First-principles data

1. fluorite-type SrCl2, (001)-plane biaxial strain: -2%: HSE06+D3(BJ)-ATM calculated Eg 6.70 eV; vs experimental value: unstrained SrCl2 (Fm-3m): band gap 7.5 eV (Cl K and L2)
2. SrCo2ZrO6 in P4/mmm, pressurized to 12 GPa: DFT-PBEsol calculated Eg 0.00 eV
3. ordered AlP0.5As0.5 in R3m, -3% uniaxial deformation along [0001]: GW (G0W0 from PBE) calculated Eg 1.89 eV
4. ScYAl2N4 in Pm, cell parameters taken from ScInAl2N4: DFT-HSE06 calculated Eg 3.58 eV
5. In3Ga2N2As3 in R3m: r2SCAN+D3(BJ) calculated Eg 0.00 eV
6. VCo3Si4 in R3: optB88-vdW calculated Eg 0.00 eV
7. ordered In1.5Ga0.5O3 in R3, -2.4% uniaxial deformation along [0001]: HSE06@PBE calculated Eg 2.71 eV
8. Mg2CdZn2Te5 in Imm2, (010)-plane biaxial strain: +1.5%: DFT-PBEsol calculated Eg 1.19 eV